{"formula": "tetragonal InAgS2", "xc": "r2SCANh", "a [Å]": 5.897, "c [Å]": 11.304, "experimental value": "a = 5.87 Å (chalcopyrite)"}
{"formula": "InCdCsTe3", "sg": "C2/c, #15", "xc": "LAK", "a [Å]": 12.958, "length of lattice vector b [Å]": 12.959, "c [Å]": 24.947, "β [deg]": 97.54}
{"formula": "Mn5Si3-type Zr5Si3", "xc": "OFR2", "a [Å]": 7.965, "c [Å]": 5.552, "experimental value": "a = 7.885 Å (hexagonal)"}
{"formula": "ZnCs2Ge3Se8", "sg": "P212121, #19", "xc": "r2SCANh", "a [Å]": 7.627, "length of lattice vector b [Å]": 13.141, "c [Å]": 17.763, "experimental value": "a = 7.576, b = 12.619, c = 17.654 Å (293 K, diffraction, on the paper's own axes)"}
{"formula": "alpha-Ta2C", "sg": "P-3m1", "xc": "optB86b-vdW", "a [Å]": 3.108, "c [Å]": 4.939, "experimental value": "a = 3.106, c = 4.946 Å (293 K, diffraction)"}
{"formula": "SeCl4", "sg": "C2/c", "xc": "HSEsol", "a [Å]": 17.517, "length of lattice vector b [Å]": 9.801, "c [Å]": 15.968, "β [deg]": 115.99}
{"formula": "Au2Y", "sg": "I4/mmm, #139", "xc": "revPBE+D3", "a [Å]": 3.666, "c [Å]": 8.970, "experimental value": "a = 3.691, c = 8.959 Å (MoSi2 type)"}
{"formula": "Bi4GeTe7", "sg": "P-3m1, #164", "xc": "revPBE+D3", "a [Å]": 4.318, "c [Å]": 23.432, "experimental value": "a = 4.352 Å (hexagonal)"}
{"formula": "AlHfAu2", "sg": "Fm-3m, #225", "xc": "rev-vdW-DF2", "a [Å]": 6.580, "experimental value": "a = 6.55 Å (Cu2AlMn type, from two-phase alloy of this nominal composition, X-ray powder diffraction)"}
{"formula": "GaSb-I", "xc": "BEEF-vdW", "a [Å]": 6.272, "experimental value": "a = 6.096 Å (zincblende, 298 K)"}
{"formula": "spodumene (AlLiSi2O6)", "xc": "vdW-DF2", "a [Å]": 9.704, "length of lattice vector b [Å]": 8.532, "c [Å]": 5.318, "β [deg]": 110.78, "experimental value": "a = 5.22, b = 8.395, c = 9.099 Å (monoclinic pyroxene (alpha-spodumene), single crystal, 294 K, I2/a setting, single-crystal X-ray diffraction, on the paper's own axes)"}
{"formula": "NaCl-type ThS", "xc": "DFT (LDA)", "a [Å]": 5.627, "experimental value": "a = 5.682 Å (face-centred cubic)"}
{"formula": "CuAl2-type FeGe2", "xc": "HSE06+D3", "a [Å]": 5.886, "c [Å]": 4.872, "experimental value": "a = 5.911, c = 4.951 Å (CuAl2 type)"}
{"formula": "orthorhombic Ni3La4O10", "sg": "Cmce, #64", "xc": "r2SCAN+U", "a [Å]": 5.423, "length of lattice vector b [Å]": 27.914, "c [Å]": 5.519, "experimental value": "a = 5.413, b = 27.96, c = 5.462 Å (diffraction, on the paper's own axes)"}
{"formula": "rocksalt DyAs", "xc": "DFT-r2SCAN", "a [Å]": 5.802, "experimental value": "a = 5.79 Å (NaCl type, 298 K)"}
{"formula": "MgBr2", "sg": "P-3m1, #164", "xc": "DFT-r2SCAN", "a [Å]": 3.852, "c [Å]": 6.532, "experimental value": "a = 3.841 Å (CdI2 type)"}